Computed values

cubic ordered Zn0.25Cd0.75Te in #215, -1.2% uniaxial strain along [110] by MACE-MPA-0 (machine-learned potential) => volume per atom 35 Å³ per atom
tetragonal NbGeSb in #129, -1.5% uniaxial strain along [110] by GGA-PBEsol => volume per atom 18 Å³ per atom
orthorhombic PbGeO2 in #36 by MACE-MPA-0 (machine-learned potential) => volume per atom 18 Å³ per atom
monoclinic ordered Ge0.75Si0.25O2 in #3, +1.5% uniaxial strain along [100] by CHGNet 0.3.0 (machine-learned potential) => volume per atom 9 Å³ per atom
trigonal MgZnPI in #156, at 8 GPa by GGA-PBEsol => volume per atom 23 Å³ per atom
rhombohedral GeSe by PW91 => volume per atom 24 Å³ per atom [measured: GeSe (Pnma): volume = 22.91 Å³/atom (diffraction)]
rhombohedral KSnS2 in #166, +3% uniaxial strain along [0001] by PET-OMat-S (machine-learned potential) => volume per atom 26 Å³ per atom [measured: unstrained KSnS2 (R-3m): volume = 24.89 Å³/atom (diffraction)]
FeSi in Fm-3m by GGA-PBEsol (remark: not the ground state) => volume per atom 13 Å³ per atom